Calculated properties

| compound | space group | system | functional | remark | result | experiment |
|---|---|---|---|---|---|---|
| Cd2SSe | #115 | biaxial ε∥ = -1.5%, (001) plane | vdW-DF-cx | - | energy difference ΔE with respect to the unstrained lattice 1.618 meV atom⁻¹; mean in-plane normal stress in the tension-positive convention -0.642 GPa | - |
| GaIn5P6 | #8 | - | r2SCAN | - | harmonic mean of the directional hole effective masses 0.163 m_e | - |
| Pt4Si4TiZr3 | #6 | biaxial ε∥ = -1%, (001) plane | r2SCAN | - | energy difference ΔE with respect to the unstrained lattice 3.759 meV atom⁻¹; mean in-plane normal stress in the tension-positive convention -3.762 GPa | - |
| GaLu3O6 | #146 | - | PBE | doubtful | harmonic mean of the directional hole effective masses 2.422 m_e | - |
| Ni3Sb2Sn2 | #8 | +3% (001) biaxial strain, out-of-plane dimension fixed | PBEsol | - | mean density of states in a window of roughly ±0.2 eV centred on EF 0.461 states/eV per atom; energy difference ΔE with respect to the unstrained lattice 23.13 meV atom⁻¹; mean in-plane normal stress in the tension-positive convention 6.508 GPa | - |
| Hf4ZrN5 | R-3m | +1% uniaxial strain along [11-20] | PBEsol | - | volume per atom 11 Å³/atom | - |
| CdSb | Pbca | -0.75% biaxial strain in the (001) plane | MACE-MPA-0+D3(BJ) (machine-learned potential) | - | volume per atom 29 Å³/atom | unstrained CdSb (Pbca): volume = 28.46 Å³/atom (diffraction) |
| In3GaSe3S | - | sheet, -1.2% biaxial strain in its plane | r2SCAN | doubtful | ionization potential 6.2 eV | - |
| HfO4Sn | #166 | pressurized to 10 GPa | PBEsol | - | lattice parameter a 3.479 Å; lattice parameter c 17.81 Å; volumetric mass density 9.640 g/cc; average nearest-neighbor distance 2.147 Å; min. Sn–1NN distance 2.150 Å; maximum first-shell bond length around tin 2.220 Å | - |
| MgO2Zn | #156 | - | r2SCAN+D3(BJ) | - | volume per atom 12 Å³/atom | - |
| Co2IP | #187 | - | PET-OMat-S (machine-learned potential) | - | bulk elastic modulus 99 GPa | - |
| scandium orthotantalate | #7 | - | GW (G0W0@PBEsol) | - | calculated E_gap 4.5 eV | - |
| Ge3N8Si2Ti | #6 | - | r2SCAN | - | E_form -0.7 eV/atom | - |
| GeO6Si2 | #5 | +2.4% (001) biaxial strain, out-of-plane dimension fixed | HSE06 | - | calculated E_gap 6.6 eV | - |
| BiCs2F6Hg | #225 | pressurized to 3 GPa | PBEsol | - | lattice parameter a 9.354 Å; volumetric mass density 6.406 g/cc; average nearest-neighbor distance 2.463 Å; min. Cs–1NN distance 3.309 Å; maximum first-shell bond length around cesium 3.309 Å; volumetric change -6.559 % | - |
| CdMg4S5 | #119 | - | vdW-DF-C09 | - | harmonic mean of the directional hole effective masses 0.744 m_e | - |
| MnRu3 | P4/mmm | - | PET-OMat-S (machine-learned potential) | - | bulk elastic modulus 122 GPa | - |
| CoFeNiPt | #47 | biaxial ε∥ = +0.8%, (001) plane | PBE | - | volume per atom 13 Å³/atom | - |
| Co4Fe2InSi | #166 | - | PBE | doubtful: it includes the strain energy of another functional's geometry | E_form -0.1 eV/atom | - |
| CHfLi4O6 | #5 | - | PBEsol | - | volume per atom 11 Å³/atom | - |
| SrAl2SnO6 | R32 | - | SevenNet-l3i5 (machine-learned potential) | without LO-TO splitting | maximum zone-center phonon frequency (no LO-TO splitting) 780 cm⁻¹ | - |
| F7FeNa4 | #216 | - | PBE+U | - | volume per atom 17 Å³/atom | - |
| copper(I) gallium oxide | #160 | +2.4% (10-10) biaxial strain, out-of-plane dimension fixed | LDA | - | average nearest-neighbor distance 1.897 Å; min. Ga–1NN distance 1.847 Å; maximum first-shell bond length around gallium 1.965 Å | - |
| delta-Pd2Al3 | P-3m1 | -1.5% biaxial strain in the (11-20) plane | PBEsol | - | ε⊥ (normal to the (11-20) plane) 1.196 % | - |
| vanadium(III) nitride | #187 | cell parameters taken from TaN | r2SCAN | without LO-TO splitting | maximum zone-center phonon frequency (no LO-TO splitting) 384 cm⁻¹ | - |
| F6NbZr | #225 | biaxial ε∥ = +0.5%, (111) plane | PW91 | - | calculated E_gap 0.0 eV | - |
| PdSe | P42/m | -1.5% biaxial strain in the (001) plane | PBE | - | volume per atom 20 Å³/atom | unstrained PdSe (P42/mbc): volume = 19.50 Å³/atom (153 K, diffraction) |
| BrCl4Na5 | #166 | biaxial ε∥ = -0.75%, (0001) plane | PBEsol | - | ε⊥ (normal to the (0001) plane) 0.678 % | - |
| Ca2AgO6I | Fm-3m | - | HSE06 | - | calculated direct gap Eg,dir 0.409 eV | - |
| CuIn2Te4 | #82 | biaxial ε∥ = -1%, (100) plane | PBE | - | mean density of states in a window of roughly ±0.2 eV centred on EF 0.521 states/eV per atom | - |
| HfS8Sn3 | #12 | +1.5% (100) biaxial strain, out-of-plane dimension fixed | PBE+D3(BJ) | - | harmonic mean of the directional hole effective masses 0.540 m_e; energy difference ΔE with respect to the unstrained lattice 4.574 meV atom⁻¹; mean in-plane normal stress in the tension-positive convention 2.196 GPa | - |
| FePd6Pt | #63 | - | r2SCAN | - | mean density of states in a window of roughly ±0.4 eV centred on EF 0.921 states/eV per atom; degree of spin polarisation around EF -39.36 %; highest spin moment of any atom 3.574 μ_B | - |